* potassium tin telluride K₂SnTe₃ in Cmce: the study of doping limits (r2SCAN, against HSE06's band edges) n-type doping limit below the CBM 0.36 eV, VBM-referenced Fermi energy at the hole-doping limit 0.02 eV, lesser of the p-type doping limit above EV and the n-type doping limit below EC 0.02 eV
* BC₁₈F₁₅O₂ in P1̄: r2SCAN+rVV10 mean atomic volume 12 Å3/atom; vs expt.: volume = 12.77 Å³/atom (203 K, diffraction)
* gamma-CoO₆V₂: r2SCAN+U bulk modulus B0 100 GPa
* zirconium tantalum carbide Zr₂TaC₂ in Fddd: r²SCAN magnetic moment 0.0 μB/atom